Crystal	Symmetry	System	Method	Least direct gap by G0W0 from r2SCAN [eV]	Excess of the least direct gap over the band gap by G0W0 from r2SCAN [eV]	observed
Na3Sc2O4F	R-3m, #166	-	G0W0@r2SCAN	7.61	0.50	-
Na5Sc3O6F2	R-3m	-	G0W0@r2SCAN	7.59	0.44	-
Sr3Sn4Se7	C2, #5	start: r²SCAN	G0W0@r2SCAN	1.47	0.02	-
KCdP	P6_3/mmc, #194	start: r²SCAN	G0W0@r2SCAN	1.11	0.00	-
PbGeO3	R-3	start: r²SCAN	G0W0@r2SCAN	5.01	0.28	-
double perovskite Sr2YTaO6	-	-	G0W0@r2SCAN	6.18	0.03	optical gap = 4.7 eV (at room temperature, from the onset of optical absorption)
SrCa4O5	I4/m, #87	-	G0W0@r2SCAN	6.36	0.08	-
parascandolaite (KMgF3)	-	-	G0W0@r2SCAN	12.75	0.33	-
SrBeS2	I-42d, #122	-	G0W0@r2SCAN	4.38	0.00	-